- ZrO2 [P42/nmc]: GW (G0W0 from r2SCAN) calculated energy band gap 6.1 eV; vs experiment: band gap 5.8 eV (tetragonal)
- Na3YBr6 [P21/c, No. 14]: r2SCAN+rVV10 calculated energy band gap 4.8 eV
- LaCuI4 [I41/a]: r2SCAN meta-GGA calculated energy band gap 1.8 eV
- LiMgH3 [R3c, No. 161]: HSE06 hybrid DFT calculated energy band gap 5.1 eV
- BaCaTe2 [R-3m]: HSE06 hybrid DFT calculated energy band gap 2.1 eV
- WReSiB [Pmmm, No. 47]: r2SCAN meta-GGA calculated energy band gap 0.0 eV
- CdP2H6I2 [C2/m]: DD-r2SCANH with spin-orbit coupling calculated energy band gap 4.4 eV
- Ca3V2O8 [C2/m, No. 12]: HSE06 hybrid DFT calculated energy band gap 5.1 eV; vs experiment: Ca3V2O8 (R3c): band gap 3.55 eV (powder, UV-vis diffuse reflectance)
- YOs2B2 [Fddd, No. 70]: DFT (PBEsol) calculated energy band gap 0.0 eV
- WSiO5 [P4/n, No. 85]: HSE06 hybrid DFT calculated energy band gap 4.8 eV
- SnICl [Pnma, No. 62]: HSE06 hybrid DFT calculated energy band gap 3.1 eV
- Pb3TiO6 [I4mm, No. 107]: HSE06 hybrid DFT calculated energy band gap 2.4 eV
- RbSrCl3 [Pnma, No. 62]: HSE06 hybrid DFT calculated energy band gap 6.8 eV
- TlCdAsS3 [Cmce]: HSE06 hybrid DFT calculated energy band gap 2.4 eV
- Ca4LaO5 [I4/m, No. 87]: r2SCAN meta-GGA calculated energy band gap 0.0 eV
- Na2Sc2Si3O10 [P-1]: HSE06 hybrid DFT calculated energy band gap 6.4 eV
- LiBiZrF8 [I-4]: HSE06 hybrid DFT calculated energy band gap 7.3 eV
- Ba2RhPt2 [Cmce, No. 64]: r2SCAN meta-GGA calculated energy band gap 0.0 eV
- TiTa2B6 [P6/mmm, No. 191]: r2SCAN meta-GGA calculated energy band gap 0.0 eV
- Zr2Ru3Sb2 [R3m]: r2SCAN meta-GGA calculated energy band gap 0.8 eV
- CsCaHfF7 [Imma, No. 74]: HSE06 hybrid DFT calculated energy band gap 7.7 eV
- Li2Ca2O3 [R-3m, No. 166]: DD-r2SCANH calculated energy band gap 7.2 eV
- Cs3SbO4 [P21/m, No. 11]: HSE06 hybrid DFT calculated energy band gap 4.5 eV
- NiRhIr2 [P4mm, No. 99]: r2SCAN meta-GGA calculated energy band gap 0.0 eV